Simulation summary

According to r²SCAN+rVV10, orthorhombic GaBNP (space group Pmm2) has a volume per atom of 16.4 Å^3/atom.
According to SevenNet-l3i5 (machine-learned potential), Na2LiAsO4 (space group P-6m2) has a volume per atom of 12.1 Å^3/atom.
According to PBEsol, cotunnite-type calcium hydride has a volume per atom of 11.4 Å^3/atom. When it is measured, the volume is 11.98 Å³/atom (diffraction).
At the PET-MAD-S 1.6+D3(BJ) (machine-learned potential) level, orthorhombic Ca3MgF8 (space group Cmmm) shows a volume per atom of 12.4 Å^3/atom.
According to Vashishta (force field), 2H-SiC (space group P63mc) (+1% uniaxial strain along [0001]) has a volume per atom of 10.2 Å^3/atom. When unstrained SiC (P63mc) is measured, the volume is 10.34 Å³/atom (diffraction).
According to MACE-MPA-0 (machine-learned potential), In4GaAl2P7 (space group R3m) has a volume per atom of 24.1 Å^3/atom.
At the r2SCAN level, trigonal ordered Hf0.375Zr0.625N (space group P3m1) shows a volume per atom of 11.9 Å^3/atom.
According to LDA, tetragonal ordered PbHf0.5Ti0.5O3 (space group P4/mmm) (at 10 GPa) has a volume per atom of 12.1 Å^3/atom.
At the PBE level, tetragonal Ba3HfSn2O9 (space group P4/mmm) (-1% biaxial strain in the (001) plane) shows a volume per atom of 14.4 Å^3/atom.
At the PBEsol level, hexagonal Ta3SnSe6 (space group P63/mcm) shows a volume per atom of 23.3 Å^3/atom.
According to PBE, orthorhombic TaMo2Co8Ni (space group Pmm2) has a volume per atom of 11.8 Å^3/atom.
At the MACE-MPA-0 (machine-learned potential) level, tetragonal CsLiZnF4 (space group P4/mmm) shows a volume per atom of 17.1 Å^3/atom.